Crystal & Symmetry & Case & Theory & Remark & Result & measured \\
\hline
Ag₂Al₂GaNiTi₃ & Amm2 & - & DFT-PBEsol & - & N(E) within ~0.2 eV of EF 0.765 states/eV per atom; VRH shear modulus G 53.90 GPa; Young's modulus (Voigt–Reuss–Hill average) 142.3 GPa; Poisson's ratio (Hill) 0.320; isotropic aggregate VP 5.581 km s⁻¹; polycrystalline transverse sound velocity 2.871 km s⁻¹ & - \\
Ca₂Nb₂O₇ & C2/m & - & hybrid DFT (HSE06) & - & calculated electronic band gap 5.71 eV & Ca2Nb2O7 (phase not stated): band gap = 4.3 eV (powder) \\
BLi₂ & R3̄m & - & DFT (r2SCAN) & - & N(E) within ~0.2 eV of EF 0.242 states/eV per atom; direction-averaged Drude plasma frequency 5.147 eV; in-plane Drude plasma frequency 5.931 eV; c-axis Drude plasma frequency 3.023 eV; direction-averaged resistivity scaling figure of merit (ρ0λ) 14.46 10⁻¹⁶ Ω m²; basal-plane ρλ 11.14 10⁻¹⁶ Ω m² & - \\
HRhSe₂ & Pmn2₁ & - & HSE06+D3(BJ) & - & bulk modulus K 46 GPa & - \\
CaLa2Pt3 & P4/mmm & - & HISS & - & V/N 23.6 Å³ per atom & - \\
Cu₂P₂Ti & P3̄m1 & - & vdW-DF3-opt2 & - & N(E) within ~0.2 eV of EF 0.213 states/eV per atom & - \\
IrMn₂Sn & F4̄3m & - & hybrid DFT (HSE06) & not the ground state & elastic tensor component C44 99.46 GPa; maximum local spin moment 4.390 Bohr magnetons; Poisson's ratio (Hill) 0.371 & - \\
CaGa₄V₂ & I4/mmm & - & AM05 & - & V/N 15.9 Å³ per atom & - \\
As₄Ca₂CsRb₃Sr₂ & Fmm2 & under 1.5 GPa pressure & DFT-PBEsol & - & lowest zone-centre optic mode frequency (negative when imaginary) 35.38 1/cm; relative permittivity εr (electronic contribution, averaged over directions) 6.150; mean long-wavelength refractive index 2.480 & - \\
BaAuCuGe2 & I-4m2 & - & BLYP & - & N(E) within ~0.2 eV of EF 0.381 states/eV per atom & - \\
AlCaGa₃ & I4mm & under 4 GPa pressure & hybrid DFT (HSE06) & - & N(E) within ~0.2 eV of EF 0.153 states/eV per atom & - \\
BaO₈Sb₂Zr & P3̄m1 & - & HLE16 & - & electron band mass 0.66 m0 & - \\
Ge₂S₂SeTe & P3m1 & using the Sn₂S₂SeTe cell parameters & rVV10 & - & average nearest-neighbor distance 2.718 Å; average distance from the Ge site to its 6 nearest neighbors 2.778 Å & - \\
Mg₂P₂Sr & I4/mmm & - & hybrid DFT (HSE06) & - & lowest zone-centre optic mode frequency (negative when imaginary) 48.33 1/cm & - \\
Sr2CuS3 & Immm & - & HSE12 & - & calculated electronic band gap 0.00 eV & - \\
CsCl-type FeSi & - & -2% biaxial strain parallel to (110) & HSE12s & without LO-TO splitting & highest Γ-point phonon frequency 400 1/cm & unstrained FeSi (cubic B20, P213): highest zone-centre phonon = 454 cm⁻¹ (single crystal, 4 K, far-infrared reflectivity) \\
CuGeHf₄N₂ & P6̄m2 & - & MACE-MPA-0 (machine-learned potential) & - & bulk modulus K 148 GPa & - \\
CdGeO₄SnZn & Pm & +3% [010]/[001] shear strain & DFT-PBEsol & doubtful & static relative permittivity 22.5 & - \\
TiV2Sn & Ama2 & on the lattice of TiNb2Sn & DFT (r2SCAN) & doubtful & N(E) within ~0.2 eV of EF 0.989 states/eV per atom; near-EF spin polarization -24.67 %; maximum local spin moment 1.818 Bohr magnetons & - \\
B₄V & Immm & - & DFT (LDA) & - & N(E) within ~0.2 eV of EF 0.329 states/eV per atom & - \\
BiSb₃ & R3̄m & - & DFT (r2SCAN) & without LO-TO splitting & highest Γ-point phonon frequency 154 1/cm & - \\
Mo₃Se₄Te₄W & P3m1 & +3.38% [11̄00]/[112̄0] shear strain & optB88-vdW & - & energy relative to the unstrained structure 4.577 meV/atom; shearing stress 1.754 GPa & - \\
Bi₂Ca₂SSr₂ & I4/mmm & - & DFT-PBEsol & - & lowest zone-centre optic mode frequency (negative when imaginary) 49.06 1/cm & - \\
Mo4S7Te & R3m & - & vdW-DF3-opt1 & - & V/N 18.7 Å³ per atom & - \\
C₆HfSi₅ & R3 & -1.5% biaxial strain parallel to (0001) & hybrid DFT (HSE06) & - & calculated electronic band gap 2.23 eV & - \\
ZnCd2Te3 & Cmc21 & - & DFT-PBEsol & - & calculated electronic band gap 0.84 eV & - \\
YWB4 & P6/mmm & - & hybrid DFT (HSE06) & doubtful: it includes the strain energy of another functional's geometry & formation energy -0.48 eV/atom & - \\
CuAl6Si2 & P-62m & - & DFT-PBEsol & - & ρ(300 K) 11.5 uOhm cm & - \\
LiLuTe₂ & P3̄m1 & - & DFT-PBEsol & - & V/N 26.3 Å³ per atom & - \\
FH₄Li₅ & R3̄m & - & DFT-PBEsol & - & lowest zone-centre optic mode frequency (negative when imaginary) 140.5 1/cm; relative permittivity εr (electronic contribution, averaged over directions) 3.781; mean long-wavelength refractive index 1.945; birefringence Δn (ne − no) -0.097 & - \\
Sc₂Te₃ & R3̄c & - & MVS & doubtful & electron band mass 0.79 m0 & - \\
GeK₂SeTe & P2₁/m & - & DFT (LDA) & - & formation energy -0.77 eV/atom & - \\